First-principles data

| formula | symmetry | experiment | functional | remark | top optical phonon [cm-1] |
|---|---|---|---|---|---|
| zinc-blende ZnSe | F-43m | highest zone-centre phonon = 205 cm⁻¹ (zinc blende, powder, 300 K, Raman scattering) | PBE | without LO-TO splitting | 194 |
| cubic ZnTe | F4̄3m | highest zone-centre phonon = 176.8 cm⁻¹ (inelastic neutron scattering at room temperature) | LDA | without LO-TO splitting | 188 |
| B1 RbF | - | highest zone-centre phonon = 156 cm⁻¹ (far-infrared reflection) | optB88-vdW | without LO-TO splitting | 162 |
| calomel (HgCl) | - | highest zone-centre phonon = 270 cm⁻¹ (A1g symmetric Hg-Cl stretch, Raman) | HSE06 | without LO-TO splitting | 287 |
| WOCl4 | I4 | - | PET-OMat, harmonic, on a structure that the potential relaxed and DFT didn't | without LO-TO splitting | 558 |
| rock-salt EuTe | Fm3̄m | EuTe (Fm-3m): highest zone-centre phonon = 110 cm⁻¹ (at 5 K, by far-infrared transmission, on a film) | optB88-vdW | without LO-TO splitting | 115 |
| 1T-VSe2 | P-3m1 | - | vdW-DF-cx | without LO-TO splitting | 354 |
| TlCl | Pm-3m | zone-centre TO phonon = 63.7 cm⁻¹ (single crystal, 298 K) | optB88-vdW | without LO-TO splitting | 56 |
| cubic BAs | F-43m | highest zone-centre phonon = 698 cm⁻¹ (zinc blende, single crystal, 294 K, Raman spectroscopy) | optB86b-vdW | without LO-TO splitting | 681 |
| c-ZrO₂ | - | ZrO2 (monoclinic, P21/c): highest zone-centre phonon = 757 cm⁻¹ (highest Raman-active mode, Raman spectroscopy) | optB88-vdW | without LO-TO splitting | 561 |
| magnetite (Fe₃O₄) | Fd3̄m | highest zone-centre phonon = 668 cm⁻¹ (magnetite, single crystal, A1g, highest of the Raman-active modes, polarized Raman) | PET-OMat, harmonic, on a structure that the potential relaxed and DFT didn't | without LO-TO splitting | 913 |
| rutile ZnF₂ | P4₂/mnm | highest zone-centre phonon = 522 cm⁻¹ (rutile, B2g Raman) | LAK | without LO-TO splitting | 532 |